First-principles data

InTi₂Mo (space group #123)
functional: PBEsol
atomic volume: 16.9 Å3/atom

PtAlGe (space group #216)
functional: MS-B86bl
remark: doubtful: the cell may not be fully relaxed
atomic volume: 17.5 Å3/atom

PbGe₇ (space group #156)
functional: PBEsol
atomic volume: 24.8 Å3/atom

Na₂Pd₃Se₄ (space group #69)
functional: PBEsol
atomic volume: 22.1 Å3/atom

GaAl₅As₆ (space group #25)
functional: PBEsol
atomic volume: 22.9 Å3/atom

zinc-blende cadmium selenide
functional: PBEsol
atomic volume: 28.2 Å3/atom
lab value: CdSe (P63mc): volume = 28.05 Å³/atom (diffraction)

InAlGa₃PAs₄ (space group #8)
functional: PET-OMAD-S (machine-learned potential)
atomic volume: 23.2 Å3/atom

Al₂Ga₃P₃Se₃ (space group #6)
functional: HSEsol
atomic volume: 21.9 Å3/atom